Calculated properties

SevenNet-0 (machine-learned potential) gives CdPb<sub>3</sub>S<sub>4</sub> (R-3m) (under biaxial strain of +1% in the (0001) plane) a volume of 26 Å³/atom.
GGA-PBE gives ZnTaB<sub>4</sub> (Pmmm) a volume of 9 Å³/atom.
optB88-vdW gives W3HfSe6Te2 (P-6m2) a volume of 24 Å³/atom.
PET-OMat-S (machine-learned potential) gives ordered Hf<sub>0.75</sub>Ti<sub>0.25</sub>W<sub>2</sub> (R3m) (+0.8% axial strain in the [0001] direction) a volume of 18 Å³/atom.
GGA-PBEsol gives Pb<sub>3</sub>C<sub>2</sub>Ge (P3m1) a volume of 22 Å³/atom.
PET-OMAD-S (machine-learned potential) predicts that GaIn<sub>2</sub>P<sub>3</sub> (P3m1) has a volume of 24 Å³/atom.
PET-OMAD-S (machine-learned potential) gives ilmenite-type LiAsO<sub>3</sub> (under biaxial strain of -1.6% in the (0001) plane) a volume of 10 Å³/atom. When unstrained LiAsO3 (R-3) is measured, the volume is 9.48 Å³/atom (diffraction).
PET-MAD-S 1.6 (machine-learned potential) predicts that body-centered cubic Li has a volume of 21 Å³/atom. Experiment gives it a volume of 21.61 Å³/atom (293 K, diffraction).
PBE+D3(BJ) gives InS (R3m) a volume of 26 Å³/atom. As measured, InS (Pnnm) has a volume of 23.29 Å³/atom (diffraction).
rev-vdW-DF2 predicts that Mo<sub>3</sub>TaS<sub>4</sub>Se<sub>4</sub> (P3m1) (under biaxial strain of +1% in the (0001) plane) has a volume of 20 Å³/atom.
GGA-PBEsol gives L12 FePd<sub>3</sub> a volume of 14 Å³/atom.
LDA gives Sc7BN8 (Cmmm) a volume of 10 Å³/atom.